Calculated properties

| Crystal | Symmetry | Case | Theory | Remark | Result | experiment |
|---|---|---|---|---|---|---|
| Ir1 N1 Ti2 | R-3m, #166 | - | PBEsol | - | mean density of states in a window of roughly ±0.2 eV centred on E<sub>F</sub> 0.697 states/eV per atom; mean Fermi velocity ⟨v<sub>F</sub>⟩ 3.760 10⁵ m/s; arithmetic mean of the Voigt and Reuss shear moduli 118.2 GPa; isotropic Young's modulus in the Voigt–Reuss–Hill (VRH) scheme 307.6 GPa; c<sub>11</sub> 466.5 GPa; c<sub>12</sub> 123.4 GPa | - |
| N5 Ta4 W1 | P-6m2, #187 | - | HSE06 | - | mean density of states in a window of roughly ±0.2 eV centred on E<sub>F</sub> 0.189 states/eV per atom | - |
| Y3Mg2In | P4/mmm | on the lattice of Y3Ag2In | PBEsol | - | mean density of states in a window of roughly ±0.2 eV centred on E<sub>F</sub> 0.996 states/eV per atom; ħω_p (directional average) 3.003 eV; unscreened plasma energy in the basal plane 2.938 eV; c-axis Drude plasma frequency 3.130 eV; ⟨ρλ⟩ (orientational average) 14.96 10⁻¹⁶ Ω m²; product of resistivity and electron mean free path in the ab plane 15.26 10⁻¹⁶ Ω m² | - |
| Zr5Zn | P-62m | +1.5% shear strain between [1-100] and [11-20] | v2-sregTM | - | mean density of states in a window of roughly ±0.2 eV centred on E<sub>F</sub> 0.951 states/eV per atom | - |
| Ag1 Pd2 W1 | P4/mmm, #123 | (001)-plane biaxial strain: +0.75% | LDA | - | mean density of states in a window of roughly ±0.2 eV centred on E<sub>F</sub> 0.466 states/eV per atom; mean Fermi velocity ⟨v<sub>F</sub>⟩ 5.533 10⁵ m/s | - |
| Cu1 Rh1 Sc1 Zr1 | F-43m, #216 | 12 GPa | r2SCAN | - | mean density of states in a window of roughly ±0.2 eV centred on E<sub>F</sub> 0.651 states/eV per atom; mean Fermi velocity ⟨v<sub>F</sub>⟩ 4.379 10⁵ m/s | - |
| Ge1 Ni1 Rh2 | P4/mmm, #123 | - | r2SCAN+rVV10 | - | mean density of states in a window of roughly ±0.2 eV centred on E<sub>F</sub> 0.944 states/eV per atom; mean Fermi velocity ⟨v<sub>F</sub>⟩ 2.979 10⁵ m/s | - |
| Ba2 Cu1 Ge2 Zn1 | P-6m2, #187 | with the lattice vectors of Ba<sub>2</sub>CuZnSn<sub>2</sub> | TM | - | mean density of states in a window of roughly ±0.2 eV centred on E<sub>F</sub> 0.648 states/eV per atom | - |
| N1 Ru1 Zr1 | P4/nmm, #129 | - | r2SCAN-L | - | mean density of states in a window of roughly ±0.2 eV centred on E<sub>F</sub> 0.698 states/eV per atom | - |
| Ge1 Se2 | P6<sub>3</sub>mc, #186 | (0001)-plane biaxial strain: -1.5% | optPBE-vdW | - | mean density of states in a window of roughly ±0.2 eV centred on E<sub>F</sub> 0.335 states/eV per atom; E(ε) − E(0) 4.771 meV atom⁻¹; mean biaxial stress (tension positive) -2.029 GPa | - |
| Cr2Mn3Al | P4/mmm | at 20 GPa | r2SCAN | - | mean density of states in a window of roughly ±0.2 eV centred on E<sub>F</sub> 0.485 states/eV per atom | - |
| Pb1 Sn4 | I4/m, #87 | - | optB88-vdW | doubtful | mean density of states in a window of roughly ±0.2 eV centred on E<sub>F</sub> 0.534 states/eV per atom | - |
| Al1 Ni1 Ru1 Ti1 | F-43m, #216 | - | optPBE-vdW | - | mean density of states in a window of roughly ±0.2 eV centred on E<sub>F</sub> 0.765 states/eV per atom; mean Fermi velocity ⟨v<sub>F</sub>⟩ 3.188 10⁵ m/s; ħω_p (directional average) 4.168 eV; ⟨ρλ⟩ (orientational average) 9.774 10⁻¹⁶ Ω m² | - |
| Al4 Nb1 Ti3 | C2/m, #12 | - | HSE06 | - | mean density of states in a window of roughly ±0.2 eV centred on E<sub>F</sub> 0.491 states/eV per atom | - |
| Pt2 Sc1 Sn1 | P6<sub>3</sub>/mmc, #194 | - | PBEsol | - | mean density of states in a window of roughly ±0.2 eV centred on E<sub>F</sub> 0.437 states/eV per atom; arithmetic mean of the Voigt and Reuss shear moduli 48.62 GPa; isotropic Young's modulus in the Voigt–Reuss–Hill (VRH) scheme 132.5 GPa; c<sub>11</sub> 253.2 GPa; c<sub>12</sub> 149.1 GPa; c<sub>13</sub> 107.4 GPa | - |
| Al3 Ba1 Pt1 | I4mm, #107 | with the lattice vectors of BaPtSi<sub>3</sub> | PBEsol | - | mean density of states in a window of roughly ±0.2 eV centred on E<sub>F</sub> 0.620 states/eV per atom | - |
| In2 Si2 Y1 | I4/mmm, #139 | - | PBEsol+SOC | - | mean density of states in a window of roughly ±0.2 eV centred on E<sub>F</sub> 0.550 states/eV per atom | - |
| TiCuZnSn | Pmmm | - | rSCAN | - | mean density of states in a window of roughly ±0.2 eV centred on E<sub>F</sub> 0.409 states/eV per atom; mean Fermi velocity ⟨v<sub>F</sub>⟩ 4.952 10⁵ m/s | - |
| Si3Ni2 | I4/mmm | - | r2SCAN | - | mean density of states in a window of roughly ±0.2 eV centred on E<sub>F</sub> 0.357 states/eV per atom | - |
| Al4 Ge1 Ir5 | P4/mmm, #123 | - | PBEsol | doubtful | mean density of states in a window of roughly ±0.2 eV centred on E<sub>F</sub> 0.338 states/eV per atom | - |
| Co6 Mo1 Nb1 | P4/mmm, #123 | - | r2SCAN | - | mean density of states in a window of roughly ±0.2 eV centred on E<sub>F</sub> 0.858 states/eV per atom; near-E<sub>F</sub> spin polarization -53.04 %; largest on-site spin moment 1.644 μ_B | - |
| Ag1 Al4 Ni2 Ru1 | P4/mmm, #123 | - | TM | - | mean density of states in a window of roughly ±0.2 eV centred on E<sub>F</sub> 0.475 states/eV per atom | - |
| Cu1 N1 V2 Zr1 | P4/mmm, #123 | - | mBEEF | - | mean density of states in a window of roughly ±0.2 eV centred on E<sub>F</sub> 0.607 states/eV per atom | - |
| ZnNiCu | Imma | - | r2SCAN | - | mean density of states in a window of roughly ±0.2 eV centred on E<sub>F</sub> 0.526 states/eV per atom; ħω_p (directional average) 5.798 eV; ⟨ρλ⟩ (orientational average) 8.227 10⁻¹⁶ Ω m² | - |
| Cu1 Ge1 Zn2 | P6<sub>3</sub>/mmc, #194 | with the lattice vectors of IrZn<sub>2</sub>Ge | LDA | - | mean density of states in a window of roughly ±0.2 eV centred on E<sub>F</sub> 0.300 states/eV per atom | - |
| Al1 Ba1 Ge2 In1 | P3m1, #156 | - | rMS-RPBEl | - | mean density of states in a window of roughly ±0.2 eV centred on E<sub>F</sub> 0.111 states/eV per atom | - |
| TiMoC | P31m | - | WC | - | mean density of states in a window of roughly ±0.2 eV centred on E<sub>F</sub> 0.650 states/eV per atom | - |
| Ag1 In1 Ti1 Zr1 | P4mm, #99 | with the lattice vectors of ZrTiCuIn | rSCAN | - | mean density of states in a window of roughly ±0.2 eV centred on E<sub>F</sub> 0.718 states/eV per atom | - |
| Ni1 Si1 V1 | Imma, #74 | with the lattice vectors of NbNiSi | r2SCAN | - | mean density of states in a window of roughly ±0.2 eV centred on E<sub>F</sub> 0.862 states/eV per atom; ħω_p (directional average) 3.114 eV; ⟨ρλ⟩ (orientational average) 13.03 10⁻¹⁶ Ω m² | - |
| Co4 Cr3 Ge2 | P-3m1, #164 | - | HSE06 | doubtful: the cell isn't fully relaxed | mean density of states in a window of roughly ±0.2 eV centred on E<sub>F</sub> 0.265 states/eV per atom; near-E<sub>F</sub> spin polarization 65.92 %; largest on-site spin moment 2.808 μ_B | - |
| A15 Nb3Si | Pm-3n | - | OFR2 | - | mean density of states in a window of roughly ±0.2 eV centred on E<sub>F</sub> 1.306 states/eV per atom | - |
| CsCl-type FeSi | - | - | PBEsol | - | mean density of states in a window of roughly ±0.2 eV centred on E<sub>F</sub> 0.352 states/eV per atom; mean Fermi velocity ⟨v<sub>F</sub>⟩ 1.800 10⁵ m/s; arithmetic mean of the Voigt and Reuss shear moduli 124.1 GPa; isotropic Young's modulus in the Voigt–Reuss–Hill (VRH) scheme 321.4 GPa; c<sub>11</sub> 465.6 GPa; c<sub>12</sub> 158.1 GPa | FeSi (P213): shear modulus 116.5 GPa (ultrasonic interferometry with synchrotron X-rays), Young's modulus 310 GPa |